When cubic titanium(III) fluoride is calculated with SOGGA, the bulk elastic modulus is 112 GPa.
When AgLi3H4Se4 in P2 is calculated with HLE17, the hole eff. mass (directional harmonic avg.) is 1.006 m0.
We ran PET-OMat-S (machine-learned potential) on hafnia in P42/nmc (-0.8% uniaxial strain parallel to [110]) and found that its atomic volume is 11.2 A^3/atom. Experiment gives unstrained HfO2 (P21/c) a volume of 11.53 Å³/atom (diffraction).
When beta-AuTi3 in Pm-3n is calculated with MACE-MPA-0 (machine-learned potential), the formation energy from the elements is -0.36 eV atom⁻¹.
When HfTiO4 in Pc is calculated with GGA-PBEsol, the calculated Eg^dir is 2.946 eV.
We ran PBEsol+SOC on ReKBr6 in R-3 and found that its calculated electronic band gap is 0.00 eV.
We ran r²SCAN on YHf4Mn5 in P4/mmm and found that its electronic density of states near the Fermi level (within about 0.2 eV) is 0.768 states/eV per atom, its spin polarization near the Fermi level is -51.38 % and its maximum atom-resolved spin moment is 3.619 μ_B.
When Cr3Cu2SbS8 in R-3m is calculated with r2SCAN+rVV10, the formation energy from the elements is -0.84 eV atom⁻¹.
We ran GGA-PBEsol on Ga2ZnS2TeSe in P1 and found that its electron effective mass m* is 0.16 m0.
When Ga2Zn3Ni3 in Pmmm is calculated with GGA-PBEsol, the electronic density of states near the Fermi level (within about 0.2 eV) is 0.444 states/eV per atom, the Hill shear modulus is 43.94 GPa, the E_Hill is 120.0 GPa, the Poisson's ratio (Hill) is 0.365, the aggregate compressional wave velocity VP is 4.889 km/s and the speed of sound (shear waves, polycrystal) is 2.252 km/s.
When Ti2MgO4 in Fd-3m ((111) biaxial strain, ε = -3.6%) is calculated with PET-OMat-S (machine-learned potential), the atomic volume is 10.7 A^3/atom.
When ZrReSe4 in Cmmm is calculated with r2SCAN+rVV10, the net spin moment is 0.31 Bohr magnetons per atom.
When CoRuNb in P63/mmc is calculated with HSE12 (remark: without LO-TO splitting), the highest phonon wavenumber at q = 0 (without LO–TO splitting) is 275 cm-1.
When Cu4In3 in I4/mmm is calculated with LDA (remark: doubtful), the electronic density of states near the Fermi level (within about 0.2 eV) is 0.324 states/eV per atom.
When wurtzite HgTe in P63mc (on the lattice of CdTe) is calculated with optB88-vdW, the bulk elastic modulus is 40 GPa. Experimentally, unstrained HgTe (zincblende, F-43m) has a bulk modulus of 43 GPa.
We ran optB88-vdW on In8Rh2CaSr in Pmm2 (remark: doubtful: it includes the strain energy of another functional's geometry) and found that its formation energy from the elements is -0.41 eV atom⁻¹.
We ran PET-OMat-S (machine-learned potential) on bismuth(III) telluride in I41md and found that its formation energy from the elements is -0.01 eV atom⁻¹. When Bi2Te3 (R-3m) is measured, the formation enthalpy is -0.16 eV/atom (298 K).
We ran r2SCAN+D3(BJ) on Al2PAs in R-3m and found that its calculated electronic band gap is 0.59 eV.
When Ge2SnSSe2 in C2 (C2-ordered, unlike-pair fraction 56%) is calculated with PET-OMAD-S (machine-learned potential), the maximum zone-centre vibrational frequency of the computational cell is 213.0 cm-1 and the energy relative to the ordered Imm2 structure is -2.974 meV/atom.
We ran GGA-PBEsol on YGeTaO6 in P42nm (remark: without LO-TO splitting) and found that its highest phonon wavenumber at q = 0 (without LO–TO splitting) is 811 cm-1.
We ran r²SCAN on Co2Ti3Si3 in Cmcm (-1.2% uniaxial strain parallel to [010]) and found that its electronic density of states near the Fermi level (within about 0.4 eV) is 0.741 states/eV per atom, its strain energy is 1.501 meV/atom and its tension-positive uniaxial stress is -2.641 GPa.
We ran CAM-B3LYP on Ag2ZnCl4 in Aem2 (remark: doubtful: it includes the strain energy of another functional's geometry) and found that its energy relative to the ordered I-4 structure is 35.92 meV/atom.
We ran rev-vdW-DF2 on yttrium oxyiodide in P4/nmm and found that its calculated electronic band gap is 3.35 eV.
We ran GGA-PBEsol on Cu2TlCsBr4 in I222 and found that its formation energy from the elements is -0.85 eV atom⁻¹.
When Cu2Al5 in I4/mmm (-1.5% biaxial strain in the (100) plane) is calculated with GGA-PBEsol, the electronic density of states near the Fermi level (within about 0.2 eV) is 0.365 states/eV per atom, the strain energy is 3.056 meV/atom and the direction-averaged in-plane stress σip (positive for tension) is -1.431 GPa.
When delafossite copper indium oxide (sheared by +1.12% between the [0001] and [11-20] axes) is calculated with PBEsol+D3, the calculated electronic band gap is 0.29 eV.
When magnesium sulphide in P3m1 is calculated with LDA (remark: doubtful: it includes the strain energy of another functional's geometry), the formation energy from the elements is -1.53 eV atom⁻¹. In the lab, MgS (rock-salt, Fm-3m) shows a formation enthalpy of -351 kJ/mol, or -1.82 eV/atom (298 K).
We ran WC on InPt2Cr in P4/mmm (+2.4% (001) biaxial strain, out-of-plane dimension fixed) and found that its net spin moment is 0.00 Bohr magnetons per atom.
We ran GW (G₀W₀@PBE) on cadmium titanium oxide in Pnma (-1.6% uniaxial strain parallel to [001]) and found that its calculated electronic band gap is 3.66 eV. When unstrained CdTiO3 (Pnma) is measured, the band gap is 2.8 eV (powder, diffuse reflectance).
We ran r2SCAN+D3(BJ) on Ga5In3Se5S3 in P3m1 and found that its unit-cell parameter a is 3.791 Å, its c lattice constant is 32.31 Å, its mass per unit volume is 4.890 g/cm3, its mean NN distance is 2.476 Å, its smallest first-neighbour distance of indium is 2.503 Å and its distance from In to its farthest first-shell neighbor is 2.786 Å.
We ran MACE-MPA-0 (machine-learned potential) on Zr2HfC2 in P3m1 and found that its formation energy from the elements is -0.73 eV atom⁻¹.
When NbTl2Br2I4 in I4/mmm is calculated with r²SCAN, the formation energy from the elements is -0.90 eV atom⁻¹.